DFT results

| Crystal | Symmetry | expt. | Functional | Result |
|---|---|---|---|---|
| PtS2 | No. 227 | PtS2 (P-3m1): volume = 18.26 Å³/atom (diffraction) | r2SCAN+rVV10 | average volume per atom 20.4 Å³ per atom |
| Sb3O3(BO3) | P21 | - | r2SCAN+rVV10 with the gap of HSE06, with independent particles | imaginary part of the film's refractive index at 193 nm 0.95; Re(ñ) of the film at 193 nm 2.35 |
| AgUS3 | No. 161 | - | r2SCAN | computed Kane energy parameter of the lowest vertical band-to-band transition 0.34 eV |
| Nb2MoSe | P4/nmm | - | r2SCAN | modulus of rigidity (G) 43 GPa; tensile modulus 108 GPa |